Calculated properties

DFT-PBE gives 14H-SiC a lattice constant a of 3.095 Å, a lattice constant c of 35.43 Å, a density of 3.172 g/cm³, a mean distance to the nearest neighbour of 1.895 Å, a shortest distance from C to its first shell of neighbours of 1.894 Å and a longest distance from C to its first shell of neighbours of 1.903 Å. In the lab, it shows a = 3.08, c = 35.277 Å (diffraction). In the lab, SiC (6H, 15R and 3C mixture) shows a density of 3.22 g/cm³ (ceramic, hot-pressed, mixed polytypes).
DFT-HSE06 gives In1 P1 a calculated band gap of 1.34 eV. Measurements on it find a band gap of 1.41 eV.
DFT-r2SCAN gives Ba2NiB6O12 [R-3] a net moment of 0.10 μB per atom.
DFT-PBE gives a sheet of SnSSe (+0.75% uniaxial strain in its plane, at right angles to a shortest lattice vector) a mean distance to the nearest neighbour of 2.653 Å, a height between the outermost atoms of 3.064 Å, a shortest distance from S to its first shell of neighbours of 2.622 Å, a longest distance from S to its first shell of neighbours of 2.636 Å and a transverse strain in the plane of -0.180 %.
DFT-PBEsol gives L11 CuNi a net moment of 0.04 μB per atom.
r2SCAN+rVV10 predicts that Al2 Co1 Ru1 [P4/mmm] has a density of states within about 0.2 eV of the Fermi level of 0.450 states/eV per atom and a mean Fermi velocity of 4.842 10⁵ m/s.
DFT-PBE gives Nb1 O1 S1 [Cmmm] a density of states within about 0.2 eV of the Fermi level of 0.537 states/eV per atom.
DFT (LDA) gives In1 Ni1 Sn2 [P6̄m2] a volume of 21.5 Å³ per atom.
DFT-PBEsol predicts that Al1 N6 Sc5 [C2/m] (remark: without LO-TO splitting) has a top optical phonon of 669 cm⁻¹.
rev-vdW-DF2 predicts that InVP2Cl2 [Pm] (-0.5% biaxial strain in the (100) plane) has a largest spin moment on one atom of 1.747 μB, an energy relative to the unstrained cell of 0.211 meV/atom and a mean in-plane stress, positive in tension of -0.263 GPa.
HSE06@PBE gives LiH [Fm-3m] (+3.6% shear strain between [110] and [001]) a calculated band gap of 3.96 eV.
PBE+U predicts that Dy3EuPd4Ge4 [Pmmn] has an energy of formation of -0.93 eV per atom.
DFT-PBEsol predicts that Al1 Ga1 In2 N4 [P3m1] has an energy of formation of -0.45 eV per atom.
DFT-PBEsol predicts that spinel CdIn2O4 [Fd-3m] has a calculated band gap of 0.95 eV.
DFT-PBEsol predicts that O2 S1 Se1 Sr2 [Cc] (+3% biaxial strain in the (001) plane) has an energy relative to the unstrained cell of 10.74 meV/atom and a mean in-plane stress, positive in tension of 2.618 GPa.
DFT (LDA) predicts that Li2TiTeO6 [R3] has a calculated smallest direct gap of 2.827 eV. In experiments on Li2TiTeO6 (Pnn2), the band gap is 3.67 eV.
r2SCAN+rVV10 predicts that AgC6 [P6/mmm] has a volume of 13.1 Å³ per atom.
DFT-PBE gives C1 Ge8 Si1 [Imm2] a longest distance from C to its first shell of neighbours of 2.206 Å.
DFT (LDA) predicts that SnGe3S2Se2 [Imm2] has a calculated smallest direct gap of 0.436 eV.
LAK gives O6 Pb1 Ru1 Sr2 [I4/m] a net moment of 0.25 μB per atom.
DFT-PBE predicts that Co1 Ni2 Sc1 [R3̄m] has an energy of formation of -0.28 eV per atom.
DFT-PBE gives Ge1 Pb2 S3 [P3m1] (remark: doubtful: it includes the strain energy of another functional's geometry) an energy of formation of -0.40 eV per atom.
BLYP predicts that rutile TiO2 [P42/mnm] has a volume of 11.0 Å³ per atom. Experiment gives TiO2 (P42/mnm) a volume of 10.39 Å³/atom (300 K, diffraction).
rev-vdW-DF2 gives a freestanding sheet of S3 Se1 Sn4 a lattice constant a of 4.088 Å, a lattice constant b of 4.346 Å, a mean distance to the nearest neighbour of 2.649 Å and a height between the outermost atoms of 8.513 Å.
DFT-PBEsol gives SnCO4 [R-3m] a volume of 18.0 Å³ per atom.
DFT-PBE gives CdSnO3 [R32] (-1.5% biaxial strain in the (11-20) plane) a lattice constant a of 5.587 Å, a lattice constant c of 14.36 Å, a density of 7.061 g/cm³, a mean distance to the nearest neighbour of 2.116 Å, a shortest distance from Cd to its first shell of neighbours of 2.200 Å and a longest distance from Cd to its first shell of neighbours of 2.214 Å. Experiment gives unstrained CdSnO3 (perovskite type, Pnma) a density of 7.615 g/cm³ (X-ray cell volume).
DFT-PBE predicts that Ag1 Cd1 O4 V1 [Pnma] (remark: doubtful) has a hole mass (harmonic mean over directions) of 3.052 m_e.
DFT-PBE predicts that In1 N4 Sc2 Y1 [I4/mmm] (remark: doubtful: it includes the strain energy of another functional's geometry) has an energy relative to the I-4m2 order of 20.39 meV/atom.
HSE06@PBE predicts that Ge2SiN4 [Pm] (-1% uniaxial strain along [010]) has a calculated smallest direct gap of 4.748 eV.
MACE-MPA-0 (machine-learned potential) predicts that AgCuAl4 [P4/mmm] has a volume of 18.4 Å³ per atom.
DFT-r2SCAN predicts that CsCl-type TlI [Pm3̄m] has a hole mass (harmonic mean over directions) of 0.597 m_e, a shear modulus (Hill average) of 8.63 GPa, a Young's modulus (Hill average) of 22.64 GPa, an elastic constant C11 of 36.94 GPa and an elastic constant C12 of 11.65 GPa.
PBE0 gives Sn4SSe3 [Pm] a calculated smallest direct gap of 2.092 eV. In the lab, Sn4SSe3 (alloy, Pnma) shows a band gap of 0.94 eV (300 K).